Cs4ZnPbBi2Te2 (space group Pccm) by hybrid DFT (HSE06) => calculated smallest direct gap 0.74 eV, calculated band gap with SOC 0.32 eV, crystal density 5.11 g/cm^3, ΔE vs. competing phases 61 meV atom⁻¹
BaCu3O4 (space group Cmmm) by r2SCAN+U => calculated smallest direct gap 1.47 eV
CoIrSb6 (space group C2/m) by hybrid DFT (HSE06) => calculated smallest direct gap 0.46 eV, calculated band gap with SOC 0.46 eV
AgP2 (space group P21/c) by hybrid DFT (HSE06) => calculated smallest direct gap 1.34 eV
orthorhombic InS by HSE06+D3 => calculated smallest direct gap 2.37 eV, calculated band gap with SOC 1.76 eV, crystal density 5.38 g/cm^3, ΔE vs. competing phases -37 meV atom⁻¹; vs experiment: smallest direct gap 2.58 eV (orthorhombic, single crystal, 10 K, optical absorption), band gap 2.07 eV (β, orthorhombic, indirect), density 5.18 g/cm³
InGa3Se4 (space group Pnma) by hybrid DFT (HSE06) => calculated smallest direct gap 1.90 eV
PbHgSe2 (space group P3m1) by hybrid DFT (HSE06) => calculated smallest direct gap 1.10 eV
MgSnTe2 (space group P6_3mc) by hybrid DFT (HSE06) => calculated smallest direct gap 1.06 eV